First-principles data

scheelite-type CaMoO4 [#88]
functional: PET-OMat-S (machine-learned potential)
volume: 13.4 Å³/atom
expt.: volume 12.99 Å³/atom (298 K, diffraction)

orthorhombic NiRh2Ta [#38]
functional: HSE06
calculated band gap: 0.00 eV

orthorhombic AuPdTa5V [#25], superlattice, 3/3 stacking
functional: PBEsol
net magnetic moment: 0.13 μB/atom

HfZrCoNi [Amm2]
functional: SevenNet-0 (machine-learned potential)
volume: 16.3 Å³/atom

trigonal CNbZr [#164], superlattice, 4/4 stacking
functional: PBEsol
volume: 15.2 Å³/atom

monoclinic Co8IrRh [#10], superlattice, 1/1 stacking
functional: PBEsol
formation energy: 0.06 eV/atom

tetragonal GeLa2Lu2OSi [#107], superlattice, 1/1 stacking
functional: HSE06
formation energy: -1.48 eV/atom

cubic TiW [#221]
functional: r²SCAN
reflectance at 589 nm: 42.75 %
extinction coefficient at 589 nm: 2.284
refractive index at 193 nm: 0.937
extinction coefficient at 193 nm: 2.735